Within DFT (r2SCAN), monoclinic CuSn2Sb3 (space group Cc) (at 2 GPa) is found to have a first-shell Sb bond distance (max.) of 2.840 angstrom and a relative volume variation of -3.653 %.
Within DFT-PBEsol, tetragonal BaLuTe2H (space group P4/mmm) is found to have a cell volume per atom of 29 Å3/atom.
CrFeIr2 (space group Pmmm) (+1% biaxial strain in the (001) plane) was studied in TM (remark: doubtful), where its magnetization M equals 0.5 Bohr magnetons per atom.
C8H9NO (space group P-1) was studied in DFT (LDA) (remark: doubtful: it includes the strain energy of another functional's geometry), where its formation energy per atom equals -0.2 eV per atom.
Within PBEsol+D3(BJ), fcc Al is found to have a computed electronic band gap of 0.0 eV. As measured, it has a band gap of 0 eV (a metal, no gap).
U2Ta (space group P6/mmm) was studied in PET-MAD-S 1.6 (machine-learned potential), where its C44 equals 27.40 GPa, its Poisson's ratio (Voigt–Reuss–Hill average) equals 0.381, its longitudinal wave velocity of the polycrystalline aggregate equals 2.816 km/s, its polycrystalline shear wave velocity equals 1.235 km/s and its θD from elastic constants equals 155.2 K.
Within OFR2, orthorhombic MnFe8Ni3 (space group Pmmm) (at 10 GPa) is found to have a near-Fermi-level density of states (DOS, window half-width ≈ 0.4 eV) of 0.902 states/eV per atom, a near-EF spin polarization of -43.69 % and a highest spin magnetic moment among all atomic sites of 3.190 μB.
cubic CoPt3 (space group Pm-3m) (-1% biaxial strain in the (110) plane) was studied in AM05, where its magnetization M equals 0.7 Bohr magnetons per atom. Experimentally, unstrained Co0.25Pt0.75 (Pm-3m) has a saturation moment per atom of 0.61 μB.
Within DFT (r2SCAN), delta-NbNi3 (-3% uniaxial strain along [100], other dimensions held) is found to have an avg. NN distance rNN of 2.497 angstrom, a minimum distance from Ni to its nearest neighbors of 2.484 angstrom and a first-shell Ni bond distance (max.) of 2.703 angstrom.
Within AM05, Rh4CoSi2 (space group R-3m) is found to have a near-Fermi-level density of states (DOS, window half-width ≈ 0.2 eV) of 1.016 states/eV per atom, a near-EF spin polarization of -53.07 % and a highest spin magnetic moment among all atomic sites of 1.727 μB.
hexagonal Ti4AlPbC2 (space group P-6m2) was studied in PET-OMat-S (machine-learned potential), where its formation energy per atom equals -0.7 eV per atom.
Within DFT-PBEsol, trigonal RuIrCo (space group P3m1) (at 8 GPa) is found to have a cell volume per atom of 12 Å3/atom.